We ran HSE06 on ordered Zr$_{0.5}$Ti$_{0.5}$Ta$_{5}$ (space group #12) and found that its heat of formation is 0.08 eV per atom. Experimentally, S2Si (Ibam) has a formation enthalpy of -250 kJ/mol, or -0.88 eV/atom (298 K, thermochemical tables). We ran LDA on tetragonal S$_{2}$Si (space group #122) (remark: doubtful: it includes the strain energy of another functional's geometry) and found that its heat of formation is -0.73 eV per atom. When ordered In$_{1.5}$Al$_{1.5}$NAs$_{2}$ (space group #156) is calculated with r2SCAN, the heat of formation is -0.33 eV per atom. We ran PBEsol on ordered In$_{0.5}$Ga$_{0.5}$P$_{0.75}$Sb$_{0.25}$ (space group #160) and found that its heat of formation is -0.19 eV per atom. We ran optB86b-vdW on IrMo$_{2}$Ni (space group #25) and found that its heat of formation is -0.18 eV per atom. When AlClI$_{2}$ (space group #1) is calculated with r2SCAN+D4 (remark: doubtful: it includes the strain energy of another functional's geometry), the heat of formation is -1.21 eV per atom. We ran r2SCAN on CdCu$_{2}$SSnTe$_{3}$ (space group #8) and found that its heat of formation is -0.32 eV per atom. We ran HSE06 on GaSi$_{2}$Y (space group #123) and found that its heat of formation is -0.30 eV per atom. We ran r2SCAN+SOC on D019 InTi$_{3}$ (space group #194) and found that its heat of formation is -0.19 eV per atom. When Y3LiCu2 (space group P4/mmm) is calculated with r2SCAN+D3(BJ)+SOC, the heat of formation is -0.12 eV per atom. We ran RPA@r2SCAN on Ca$_{2}$OS (space group #166) and found that its heat of formation is -2.73 eV per atom. We ran r2SCAN on AsMgNa (space group #129) and found that its heat of formation is -0.80 eV per atom. When Mg2Zn3Te5 (space group R3m) is calculated with PBEsol, the heat of formation is -0.55 eV per atom. We ran PBEsol on Bi$_{3}$CdN (space group #221) and found that its heat of formation is 0.48 eV per atom. When ClF$_{3}$PdRb$_{2}$ (space group #38) is calculated with HSE06, the heat of formation is -2.12 eV per atom. We ran PBEsol on Ge$_{4}$PtS$_{2}$Se$_{3}$ (space group #160) and found that its heat of formation is -0.18 eV per atom. We ran rMS-RPBEl on HfIrCuIn (space group F-43m) and found that its heat of formation is -0.44 eV per atom. We ran PET-OMAD-S (machine-learned potential) on AgAuCu$_{2}$ (space group #123) and found that its heat of formation is 0.00 eV per atom. We ran PBEsol on InS$_{2}$Sc (space group #160) and found that its heat of formation is -1.35 eV per atom. We ran LDA on Cu$_{4}$NbRu (space group #216) and found that its heat of formation is -0.01 eV per atom. We ran r2SCAN on In3PAsSb (space group Cm) and found that its heat of formation is -0.31 eV per atom. When Rh$_{2}$Sc$_{2}$Zn (space group #71) is calculated with PBEsol, the heat of formation is -0.75 eV per atom. When Ag$_{2}$CdGeS$_{2}$SeTe (space group #1) is calculated with LDA, the heat of formation is -0.28 eV per atom. We ran r2SCAN on Rb2AuBr (space group R-3m) and found that its heat of formation is -1.17 eV per atom.